With DFT (r2SCAN), we obtain for TiTe (space group P6$_3$/mmc) (remark: the magnetic order is undecided) a largest atomic moment of 1.33 μB, a magnetisation of 0.00 T and a size of the spin polarisation at Fermi level of 0.00 %.
Calculations on LaNi$_4$Sb$_3$O$_{12}$ (space group P1) with r2SCAN+U+rVV10 yield a largest atomic moment of 1.68 μB, a magnetisation of 0.00 T and a lead of parallel spins over the best other order of -37 meV per magnetic atom.
Calculations on Co2TiGe (space group Fm-3m) with DFT (r2SCAN) yield a largest atomic moment of 1.20 μB, a magnetisation of 0.48 T, a size of the spin polarisation at Fermi level of 100 % and a lead of parallel spins over the best other order of 140 meV per magnetic atom. As measured, it has a net moment of 0.497 μB/atom (roughly, at 2 K, by SQUID magnetometry, on a polycrystal).
With DFT (r2SCAN), we obtain for Ca16NiSi7O32 (space group Cm) (remark: the magnetic order is undecided) a largest atomic moment of 1.99 μB, a magnetisation of 0.06 T and a lead of parallel spins over the best other order of 0.0 meV per magnetic atom.
With r2SCAN+U, we obtain for Li$_3$CoMn$_2$O$_6$ (space group C2) a largest atomic moment of 3.34 μB, a magnetisation of 0.00 T and a lead of parallel spins over the best other order of -8 meV per magnetic atom.
With DFT (r2SCAN), we obtain for CuNi$_9$O$_{10}$ (space group P$\bar{1}$) a largest atomic moment of 1.57 μB, a magnetisation of 0.06 T and a lead of parallel spins over the best other order of -130 meV per magnetic atom.
With DFT (r2SCAN), we obtain for Pb$_7$Ni$_8$InI$_8$O$_{48}$ (space group P1) (remark: the magnetic order is undecided) a largest atomic moment of 1.62 μB, a magnetisation of 0.09 T and a lead of parallel spins over the best other order of 0.0 meV per magnetic atom.
With r2SCAN+rVV10, we obtain for CrTiN2 (space group R-3m) a largest atomic moment of 2.21 μB, a magnetisation of 0.65 T, a size of the spin polarisation at Fermi level of 82 % and a lead of parallel spins over the best other order of 130 meV per magnetic atom.